1. rock salt strontium telluride in Fm-3m, No. 225: PBEsol on HSE06 bands with spin–orbit coupling isotropic average of the electron mobility at T = 300 K 70.41 cm² V⁻¹ s⁻¹, 300 K hole mobility μp, avg. over crystal directions 52.51 cm² V⁻¹ s⁻¹
2. RuNiSi4 in P4/mmm: PBE lowest zone-centre optic mode frequency (negative when imaginary) 120.8 1/cm
3. CaCl2 in Fm-3m: LDA Voigt–Reuss–Hill shear modulus 17.32 GPa, polycrystalline Young's modulus (Hill) 46.61 GPa, stiffness matrix element C11 107.1 GPa, stiffness matrix element C12 21.91 GPa, stiffness matrix element C44 8.50 GPa
4. ScInGaN3 in P3m1: SevenNet-0 (machine-learned potential) (remark: without LO-TO splitting) highest optical phonon frequency at Γ 547 1/cm
5. AlB2-type zirconium diboride: PBEsol bulk elastic modulus 251 GPa; vs observed: bulk modulus 240.1 GPa (single crystal, 300 K, rectangular parallelepiped resonance)
6. Si2CSn in Fmm2, No. 42, -1% uniaxial strain along [001]: PBEsol computed Eg 0.00 eV
7. anatase titanium dioxide, at 7.5 GPa: LDA volume 10.6 A^3/atom; vs observed: TiO2 (I41/amd) at ambient pressure: volume 11.36 Å³/atom (diffraction)
8. TiTaNb2 in P4mm, No. 99: PBEsol lowest zone-centre optic mode frequency (negative when imaginary) 92.71 1/cm
9. TaMo3 in Cmmm, No. 65: PBEsol density ρ 12.29 g/cm3, ⟨dNN⟩ 2.703 Å, lattice parameter a 3.159 Å, unit cell dimension b 4.506 Å, length of lattice vector c 8.902 Å, mean distance between the molybdenum site and the 8 closest atoms 2.733 Å
10. TiSiC2 in P-4m2, No. 115: PBE volume 11.9 A^3/atom
11. NbRe2 in I4/mmm, No. 139: LDA mean density of states in a window of roughly ±0.2 eV centred on EF 0.776 states/eV per atom, mean carrier speed at the Fermi energy 6.297 10⁵ m/s
12. NiAs-type SnCu in P63/mmc: PBEsol mean density of states in a window of roughly ±0.2 eV centred on EF 0.329 states/eV per atom, mean carrier speed at the Fermi energy 11.56 10⁵ m/s, polarization-averaged intraband plasma energy 8.239 eV, free-carrier plasma energy in the ab plane 8.543 eV, Drude plasma energy ħω_p along the c axis 7.595 eV, bulk resistivity × MFP, directional mean 8.963 10⁻¹⁶ Ω m²
13. NiMo in Pm-3m, No. 221: PBEsol mean density of states in a window of roughly ±0.2 eV centred on EF 1.553 states/eV per atom, mean carrier speed at the Fermi energy 3.342 10⁵ m/s
14. 2H-SiC in P63mc, +0.8% biaxial strain in the (0001) plane: Tersoff (force field) strain energy 2.412 meV per atom, average of the two in-plane principal stresses (tension taken as positive) 4.597 GPa
15. W2Ta in I4/mmm, No. 139, on the lattice of W2Mo: PET-MAD-S 1.6 (machine-learned potential) (remark: without LO-TO splitting) highest optical phonon frequency at Γ 197 1/cm
16. cubic diamond (carbon), +0.8% uniaxial strain along [001]: PBE computed direct gap Eg,dir 5.490 eV; vs observed: unstrained C (diamond, Fd-3m): smallest direct gap 7.02 eV (single crystal, 295 K, reflectance)